Formula	Space group	Case	lab value	Theory	Result
BaSbO₃	R3̄	-	BaSbO3 (breathing-distorted cubic perovskite, Fm-3m): smallest direct gap 2.54 eV (powder, 300 K, diffuse reflectance spectroscopy)	r2SCANh	calculated bandgap energy 1.68 eV
maricite NaNiPO₄	-	-	-	r2SCAN	enthalpy of formation -2.10 eV per atom
Gd2MoO6	Ccce	-	-	PBE	largest site-resolved magnetic moment 6.79 μB; magnetization 0.00 T; energy of the lowest non-ferromagnetic order relative to the ferromagnetic state -7 meV per magnetic atom
LiCuS	Pnma	-	-	r2SCAN	density 3.28 g/cm3; signed distance to the hull of all other phases (positive above) 47 meV atom⁻¹; E_coh 3.63 eV per atom
RbMgNbO₄	P2₁/m	-	-	r2SCAN+rVV10	shear elastic modulus 37.5 GPa; Young's modulus (Y) 96.5 GPa
NaBiCu2O4	Fmm2	double counting: following, kelvin: 600	-	PBEsol+DMFT at 600 K	spectral weight on magnetic ions normalised to the total at the poorer edge of the DMFT energy gap, assigned 0 if there is no gap or a broad band sets it 61 %
Zr₂PtIn₈	P4/mmm	-	-	r2SCAN	shear elastic modulus 21.9 GPa; Young's modulus (Y) 61 GPa
Cs5H23	P3	-	-	r2SCAN	average volume per atom 21.7 Å^3/atom
TmPt₃	Pm3̄m	-	formation enthalpy -364.4 kJ/mol (powder, direct synthesis calorimetry)	PBE	enthalpy of formation -1.06 eV per atom
Cs₃Bi₂Cl₉	R3m	-	Cs3Bi2Cl9 (Pnma): density 3.848 g/cm³ (298 K)	r2SCAN+rVV10	density 4.18 g/cm3; signed distance to the hull of all other phases (positive above) 7 meV atom⁻¹; E_coh 3.16 eV per atom
BaSr₂CaZn₄	Pmmn	-	-	r2SCAN	average volume per atom 31.8 Å^3/atom
ScNiRhGa4	P4/mmm	-	-	r2SCAN	density 7.61 g/cm3; E_coh 4.28 eV per atom; total density of states (TDOS) at EF 0.246 per eV per atom
LiBF₄	P3₁21	-	-	PBE	calculated Eg^dir 8.27 eV
KCaP	P4/nmm	-	-	HSEsol	calculated bandgap energy 2.42 eV
EuCO₃	Pnma	-	-	r2SCAN+U, with Eu²⁺ and U = 5 eV	position of the lowest unoccupied 4f level (r2SCAN+U) 13.0 eV; top of the occupied 4f states (r2SCAN+U) 2.3 eV
Ba₃FeOsO₇	I4mm	-	-	r2SCAN+U	density 7.27 g/cm3; signed distance to the hull of all other phases (positive above) 7 meV atom⁻¹